Computed values

1. rock-salt InP: LDA ΔH_f -0.05 eV atom⁻¹ [expt.: InP (F-43m): formation enthalpy = -75 kJ/mol (298 K, thermochemical tables)]
2. Sb2In2Se3Te3 [Pm, no. 6]: PBE+D3(BJ) ΔH_f -0.21 eV atom⁻¹
3. wurtzite HgTe [P63mc, no. 186], started as wurtzite: PBE+D3 ΔH_f -0.07 eV atom⁻¹ [expt.: HgTe (F-43m): formation enthalpy = -33.9 kJ/mol (298 K)]
4. PbHgSe2 [R-3m, no. 166]: MACE-MPA-0 (machine-learned potential) ΔH_f -0.30 eV atom⁻¹